Simulation summary

We ran DFT (PBEsol) on hexagonal Cu4Sn2BiSb in P-6m2 ((1,1) superlattice) and found that its volume is 19.1 Å³ per atom.
We ran DFT (PBEsol) on orthorhombic LiAuS in Cmcm and found that its volume is 22.2 Å³ per atom. When LiAuS (Fddd) is measured, the volume is 18.69 Å³/atom (153 K, diffraction).
When tetragonal HfInN2 in P4/mmm ((1,1) superlattice) is calculated with r2SCAN meta-GGA, the volume is 12.4 Å³ per atom.
When zinc-blende ZnS is calculated with DFT (PBEsol), the volume is 19.2 Å³ per atom. Experiment gives ZnS (F-43m) a volume of 19.84 Å³/atom (diffraction).
When cubic perovskite KNbO3 is calculated with r2SCAN meta-GGA, the volume is 12.8 Å³ per atom. In the lab, KNbO3 (P4mm) shows a volume of 12.98 Å³/atom (diffraction).
We ran HSE06 hybrid DFT on trigonal VMo2 in P-3m1 and found that its volume is 14.6 Å³ per atom.
We ran SevenNet-l3i5 (machine-learned potential) on monoclinic BaCaZrPbO6 in Cm ((1,1) superlattice) and found that its volume is 14.9 Å³ per atom.
We ran rev-vdW-DF2 on triclinic In2H2SeS in P-1 ((2,2) superlattice) and found that its volume is 24.0 Å³ per atom.
We ran DFT (PBEsol) on tetragonal Mg4SSe3 in I-42m and found that its volume is 25.2 Å³ per atom.
We ran HSE06 hybrid DFT on trigonal MgZnS2 in P3m1 ((1,1) superlattice) and found that its volume is 21.3 Å³ per atom.
We ran SevenNet-0 (machine-learned potential) on SnSeS in I212121 (1 + 1 superlattice) and found that its volume is 32.3 Å³ per atom.
We ran r2SCAN meta-GGA on tetragonal MnFeNi4Ga2 in P4/mmm and found that its volume is 11.8 Å³ per atom.